Calculations on ordered In0.5Al0.5O in R-3m with hybrid DFT (HSE06) yield a magnetic moment per atom of 0.00 μB/atom.
With r2SCAN+rVV10, we obtain for BaPd(SeO3)2 in C2/c an average volume per atom of 16.8 Å^3/atom.
With r2SCAN+rVV10, we obtain for PtS in P42/m a D_calc of 11.08 g/cm³, an E_compound − E_competing phases of 15 meV/atom and a cohesive energy of 5.10 eV per atom. As measured, PtS (P42/mmc) has a density of 10.04 g/cm³ (298 K) and a cohesive energy of 921 kJ/mol (heats of formation).
Calculations on the (041) surface of SmGaSb2 in C2221 with r2SCAN+rVV10 yield a surface energy γ of 0.89 J/m^2.
Calculations on C15 ZrCo2 with DFT (r2SCAN) yield an RMS Fermi velocity v_F,rms of 2.99 10⁵ m/s, a plasma frequency along the a axis of 3.21 eV, a plasma frequency ω_p along b of 3.21 eV and a c-axis plasma frequency of 3.21 eV.
Calculations on Mo2CuAl5 in P4/mmm with DFT (r2SCAN) yield a D_calc of 5.60 g/cm³, an E_compound − E_competing phases of 50 meV/atom, a cohesive energy of 4.45 eV per atom and a D(E_F) of 0.10 per eV per atom.
Calculations on Ca4SiN4 in P2_1/c with DFT (r2SCAN) yield an average volume per atom of 14.8 Å^3/atom. In the lab, it shows a volume of 15.05 Å³/atom (293 K, diffraction).
Calculations on a neutral Cd vacancy in MgCdZn2S4 in I-42m with r2SCAN+rVV10 yield a net magnetic moment of the vacancy supercell relative to the pristine supercell of 0.00 μB.
With r2SCAN+rVV10, we obtain for Ca2Bi in I4/mmm a D_calc of 4.91 g/cm³, an E_compound − E_competing phases of -6 meV/atom and a cohesive energy of 3.26 eV per atom.
With DFT (r2SCAN), we obtain for ferrobustamite (Ca5FeSi6O18) an average volume per atom of 12.8 Å^3/atom.
With an estimate of Ce³⁺'s light (PBEsol ΔSCF and a learned potential's force constants), we obtain for Sr3La4O9 in Cc a Ce(III) luminescence Stokes shift (est.) of 0.41 eV and an estimated FWHM of each of the two Ce³⁺ emission bands at 300 K of 261 meV.
With DFT (r2SCAN), we obtain for NaLi2BO3 in Pmmn (element: Li) (remark: may include the filling of a band) a binding energy E_b of the least strongly bound lithium atom of 3.88 eV and a deintercalation potential of the least strongly bound Li atom of 3.88 V.
Calculations on ordered Ba1.5Ca0.5Zn in P4mm with r2SCAN+rVV10 yield an elongation of the Wulff shape of 1, a particle flatness (Wulff model) of 1.396, a relative area of the most exposed facet family in the Wulff construction of 31 %, an average surface energy of the equilibrium crystal shape of 0.47 J/m^2, an E_f of a 5 nm nanoparticle of 0.024 eV per atom and a Wadell sphericity of the Wulff polyhedron of 0.90.
With DFT (r2SCAN), we obtain for GdDyC4 in Cmmm an average volume per atom of 14.1 Å^3/atom.
Calculations on Bi2Mg4O9 in P-3c1 with hybrid DFT (HSE06) yield a formation enthalpy of -1.85 eV per atom.
With DFT (r2SCAN), we obtain for FeHf7Zr8O32 in I-42m (remark: the magnetic order is undecided) a largest site-resolved magnetic moment of 3.10 μB, a saturation magnetic polarisation J_s of 0.09 T and an energy change from FM to the most stable non-FM ordering of 0.0 meV per magnetic atom.
With DFT (r2SCAN), we obtain for LiEuH3 in Pm-3m a magnetic moment per atom of 1.40 μB/atom.
Calculations on BaSrGdBiO6 in P21 with r2SCAN+rVV10 (remark: the magnetic order is undecided) yield a magnetic moment per atom of 0.00 μB/atom.
Calculations on KCuTe in P6_3/mmc (gap: HSE06, wavelength: 589, thickness: 500) with HSE06 (with r2SCAN's spin-orbit coupling added) yield a bandgap calculated with spin–orbit coupling (SOC) of 1.63 eV and a calculated E_g^dir − E_g (with SOC) of 0.00 eV.
With DFT (r2SCAN), we obtain for NdBi2O4I in P4/mmm a G of 38 GPa and a Young's modulus of 96 GPa.
Calculations on BiZn8O5(BO3)2(OH)3 in C2 with r2SCANh yield a calculated lowest direct bandgap of 2.08 eV, a bandgap calculated with spin–orbit coupling (SOC) of 1.91 eV, a D_calc of 4.63 g/cm³ and an E_compound − E_competing phases of 133 meV/atom.
With DFT (r2SCAN), we obtain for Rh2SnGe in P21 a D_calc of 10.34 g/cm³, an E_compound − E_competing phases of 103 meV/atom, a cohesive energy of 4.96 eV per atom and a D(E_F) of 0.17 per eV per atom.
With DFT (r2SCAN), we obtain for CeMg2Rh in Cmcm (no spin) a formation enthalpy of -0.42 eV per atom.
Calculations on SiSe in Cmc21 with r2SCAN+D4 yield a formation enthalpy of -0.34 eV per atom.
With hybrid DFT (HSE06), we obtain for P2-NaCoO2 in P6_3/mmc a calculated bandgap energy of 4.04 eV.
Calculations on ZnNiO2 in R-3m with hybrid DFT (HSE06) yield a magnetic moment per atom of 0.00 μB/atom.
Calculations on CuGeAsTe in R3m with r2SCAN+rVV10 yield a B_0 of 66 GPa.
Calculations on hexagonal GaN with HSE06+D3 yield an average volume per atom of 11.1 Å^3/atom. In experiments on GaN (P63mc), the volume is 11.52 Å³/atom (diffraction).
Calculations on the (010) facet of Ca2AlGe2 in Ibam with RPBE yield an adsorption energy of atomic nitrogen at the GGA-RPBE level of 0.11 eV.
With DFT (r2SCAN), we obtain for a boron interstitial defect in Nb5N6 in P6_3/mcm a B binding energy (one added atom) of -1.72 eV, a change in cell volume induced by one extra boron atom of 3.5 Å3 and a change in total cell magnetisation on addition of one boron atom of 0.00 μB.
With DFT (r2SCAN), we obtain for AgCu7Sb8F48 in Fm-3m a G of 12 GPa and a Young's modulus of 34 GPa.
With DFT (LDA), we obtain for W15IrC16 in Fmm2 (compare: mixture) a calculated LDA band gap of 0.00 eV.